DFT results

1. YBCO (YBa2Cu3O7), +1% uniaxial strain along [100]: DFT (PBEsol) a 3.844 Å, cell parameter along the b axis 3.853 Å, length of lattice vector c 11.51 Å, density ρ 6.489 g/cc, mean nearest-neighbour distance 2.079 Å, shortest Ba–neighbor distance in the first coordination shell 2.732 Å [experiment: YBa2Cu3O7 (Pmmm): a = 3.82, b = 3.88, c = 11.662 Å (diffraction, on the paper's own axes); unstrained YBa2Cu3O7 (Pmmm): density = 6.4 g/cm³ (single crystal)]
2. VNbCN (P4/mmm, No. 123), -1.2% biaxial strain parallel to (001): DFT (PBEsol) a 2.970 Å, length of lattice vector c 4.344 Å, density ρ 7.360 g/cc, mean nearest-neighbour distance 2.100 Å, shortest V–neighbor distance in the first coordination shell 2.100 Å, d_max from V to its first coordination shell 2.172 Å
3. Zr₂MnNi₃ (P6₃/mmc, No. 194): DFT (PBE) a 4.974 Å, length of lattice vector c 8.043 Å
4. Ba3Zr2S4Te3 (I4mm), at 6 GPa: DFT (PBE) a 4.948 Å, length of lattice vector c 28.09 Å, density ρ 5.340 g/cc, mean nearest-neighbour distance 2.709 Å, shortest Zr–neighbor distance in the first coordination shell 2.312 Å, d_max from Zr to its first coordination shell 2.657 Å
5. Ti₃CoPd₂Ge₃ (Amm2, No. 38): DFT (PBE) a 3.732 Å, cell parameter along the b axis 11.46 Å, length of lattice vector c 6.386 Å, density ρ 7.699 g/cc, mean nearest-neighbour distance 2.496 Å, shortest Pd–neighbor distance in the first coordination shell 2.500 Å
6. SnGeSi4 (P3m1): DFT (PBE) a 4.037 Å, length of lattice vector c 9.916 Å, density ρ 3.603 g/cc, mean nearest-neighbour distance 2.425 Å, shortest Sn–neighbor distance in the first coordination shell 2.535 Å, d_max from Sn to its first coordination shell 2.623 Å
7. wurtzite cadmium telluride: DFT (PBEsol) a 4.585 Å, length of lattice vector c 7.520 Å, density ρ 5.821 g/cc, mean nearest-neighbour distance 2.811 Å, minimum distance from Cd to any other atom 2.811 Å [experiment: a = 4.57, c = 7.47 Å, density = 5.9 g/cm³ (wurtzite, 300 K)]
8. Sc₂GaAlO₆ (P-6m2, No. 187): DFT-LDA a 3.230 Å, length of lattice vector c 11.51 Å, density ρ 4.513 g/cc, mean nearest-neighbour distance 1.922 Å, shortest Al–neighbor distance in the first coordination shell 1.841 Å, d_max from Al to its first coordination shell 1.865 Å
9. chalcopyrite silver aluminum selenide, -3% biaxial strain parallel to (110): DFT (PBE) a 6.030 Å, length of lattice vector c 10.79 Å, density ρ 4.965 g/cc, mean nearest-neighbour distance 2.457 Å, shortest Al–neighbor distance in the first coordination shell 2.396 Å, d_max from Al to its first coordination shell 2.414 Å [experiment: unstrained AgAlSe2 (chalcopyrite, I-42d): a = 5.968, c = 10.77 Å (298 K), density = 5.07 g/cm³ (X-ray)]
10. B2 cobalt aluminide (Pm-3m, No. 221): DFT (PBE) a 2.851 Å, density ρ 6.157 g/cc, mean nearest-neighbour distance 2.469 Å [experiment: a = 2.86 Å (CsCl type), density = 6.14 g/cm³ (B2, from lattice parameters)]
11. TiCrPt4 (P63/mmc): DFT (PBE) a 5.231 Å, length of lattice vector c 16.90 Å
12. RuAl₂ (I4/mmm, No. 139): DFT (PBEsol) a 3.127 Å, length of lattice vector c 8.428 Å, density ρ 6.247 g/cc, mean nearest-neighbour distance 2.587 Å, shortest Ru–neighbor distance in the first coordination shell 2.587 Å, d_max from Ru to its first coordination shell 3.127 Å [experiment: RuAl2 (Fddd): density = 6.206 g/cm³ (X-ray)]